{"compound": "TiHfCr", "space_group": "Imma", "method": "r2SCAN meta-GGA", "Debye temperature (elastic) [K]": 176.3}
{"compound": "PtCu3Al", "space_group": "Imm2", "method": "DFT (PBEsol)", "Debye temperature (elastic) [K]": 349.8}
{"compound": "Ni2CuSn", "space_group": "P4/mmm", "method": "r2SCAN meta-GGA", "Debye temperature (elastic) [K]": 372.0}
{"compound": "LiGaC", "space_group": "P63/mmc", "method": "DFT (PBEsol)", "Debye temperature (elastic) [K]": 493.3}
{"compound": "YSn3", "space_group": "Cmcm", "system": "under 2 GPa", "method": "HSE06 hybrid DFT", "Debye temperature (elastic) [K]": 268.2, "experiment": "YSn3 (Pm-3m) at ambient pressure: Debye temperature = 210 K (calorimetric)"}
{"compound": "CsIF", "space_group": "I4/mmm", "method": "DFT (PBEsol)", "Debye temperature (elastic) [K]": 126.5}
{"compound": "AgZn5", "space_group": "F-43m", "method": "HSE06 hybrid DFT", "Debye temperature (elastic) [K]": 137.3}
{"compound": "BeCdSiO4", "space_group": "I-4", "method": "DFT (PBEsol)", "Debye temperature (elastic) [K]": 510.5}
{"compound": "Ba2MnWO6", "space_group": "C2/m", "system": "cell parameters taken from Sr2MnWO6", "method": "r2SCAN meta-GGA", "Debye temperature (elastic) [K]": 472.7}
{"compound": "La2PdCu", "space_group": "P4/mmm", "method": "r2SCAN meta-GGA", "Debye temperature (elastic) [K]": 172.1}
{"compound": "LaSH", "space_group": "P-6m2", "method": "WC", "Debye temperature (elastic) [K]": 403.6}
{"compound": "Ba4SiGe3", "space_group": "Cm", "method": "DFT (PBEsol)", "Debye temperature (elastic) [K]": 199.0}
{"compound": "La3Hg2Sn4", "space_group": "C2/m", "method": "r2SCAN meta-GGA", "Debye temperature (elastic) [K]": 211.3}
{"compound": "ZrNiRh2", "space_group": "Pmmm", "method": "PET-OMat-S (machine-learned potential)", "Debye temperature (elastic) [K]": 408.7}
{"compound": "VCrAs2", "space_group": "Pmc21", "method": "DFT (PBEsol)", "Debye temperature (elastic) [K]": 503.6}
{"compound": "SrSn2Te3", "space_group": "P-3m1", "method": "rVV10+SOC", "Debye temperature (elastic) [K]": 202.8}
{"compound": "ZrTiCo2", "space_group": "Fm-3m", "method": "N12", "Debye temperature (elastic) [K]": 287.1}
{"compound": "CrRh2Pb", "space_group": "I4/mmm", "method": "MACE-MPA-0 (machine-learned potential)", "Debye temperature (elastic) [K]": 259.4}
{"compound": "bct Sn", "space_group": "I4/mmm", "method": "AM05", "Debye temperature (elastic) [K]": 151.3, "experiment": "Sn (tetragonal, I41/amd): Debye temperature = 195 K (approximate)"}
{"compound": "Ru4NiAl5", "space_group": "C2/m", "system": "cell parameters taken from Ru4NiSi5", "method": "r2SCAN meta-GGA", "Debye temperature (elastic) [K]": 610.0}
{"compound": "As2O3", "space_group": "P-421c", "method": "DFT (PBEsol)", "Debye temperature (elastic) [K]": 227.3, "experiment": "As2O3 (phase not stated): Debye temperature = 140 K (measured at about half the Debye temperature)"}
{"compound": "AgIrPt4Al8", "space_group": "P2/m", "method": "r2SCAN meta-GGA", "Debye temperature (elastic) [K]": 367.8}
{"compound": "KRhS2", "space_group": "R3m", "method": "BEEF-vdW", "Debye temperature (elastic) [K]": 340.5}
{"compound": "CoNi2Al8", "space_group": "P-1", "method": "r2SCAN meta-GGA", "Debye temperature (elastic) [K]": 517.4}
{"compound": "PuSb", "space_group": "Fm-3m", "method": "DFT-LDA", "Debye temperature (elastic) [K]": 197.9}
{"compound": "ZrSi3", "space_group": "Pm-3m", "method": "DFT (PBEsol)", "Debye temperature (elastic) [K]": 425.1, "elastic constant C11 [GPa]": 168.9, "elastic constant C12 [GPa]": 98.03, "elastic constant C13 [GPa]": 106.2, "elastic constant C33 [GPa]": 147.2, "elastic constant C44 [GPa]": 62.16}
{"compound": "BeCdHgS3", "space_group": "P3m1", "method": "DFT (PBEsol)", "Debye temperature (elastic) [K]": 230.7}
{"compound": "In4GaPAs4", "space_group": "Imm2", "method": "SevenNet-0 (machine-learned potential)", "Debye temperature (elastic) [K]": 219.4}
{"compound": "CdH2F4", "space_group": "Fddd", "method": "DFT (PBEsol)", "Debye temperature (elastic) [K]": 344.9}
{"compound": "CaPtO3", "space_group": "Cmcm", "method": "DFT (PBEsol)", "Debye temperature (elastic) [K]": 445.8}
{"compound": "CsRbSrH4", "space_group": "Cmcm", "system": "cell parameters taken from CsRbCaH4", "method": "DFT (PBEsol)", "Debye temperature (elastic) [K]": 226.5}
{"compound": "HfNb4", "space_group": "C2/m", "system": "cell parameters taken from TiNb4", "method": "DFT (PBEsol)", "Debye temperature (elastic) [K]": 252.8}